DFT results

r²SCAN predicts that tetragonal Zr₆InGa (P4/mmm) has a volume of 21.4 Å³ per atom.

r²SCAN predicts that NaErP4O12 (P21/c) has a volume of 12.4 Å³ per atom.

r²SCAN gives tetragonal Ag₉In₂Bi (P4/mmm) a volume of 19.1 Å³ per atom.

r2SCAN+U predicts that monoclinic NaFeV₂O₇ (C2) has a volume of 12.8 Å³ per atom.

r²SCAN gives tetragonal BaTb₂PdO₅ (P4/mbm) a volume of 14.0 Å³ per atom. In experiments on it, the volume is 14.06 Å³/atom (diffraction).

r2SCAN+rVV10 predicts that Cs2BaZnBi2 (Pmc21) has a volume of 41.4 Å³ per atom.

r²SCAN predicts that VCo7 (Fm-3m) has a volume of 11.0 Å³ per atom.

r²SCAN gives trigonal Ba₆Ir₂Au (P3̄1m) a volume of 43.7 Å³ per atom.

r2SCAN+U gives orthorhombic BaEr₂NiO₅ (Immm) a volume of 13.4 Å³ per atom. As measured, it has a volume of 13.44 Å³/atom (diffraction).

r²SCAN gives orthorhombic GaBO₃ (Pnma) a volume of 8.8 Å³ per atom. When GaBO3 (R-3c) is measured, the volume is 8.53 Å³/atom (100 K, diffraction).

r²SCAN gives cubic Pd₂CuAl (Fm3̄m) a volume of 13.6 Å³ per atom.

r²SCAN predicts that orthorhombic NpBPO (Pmc2₁) has a volume of 16.7 Å³ per atom.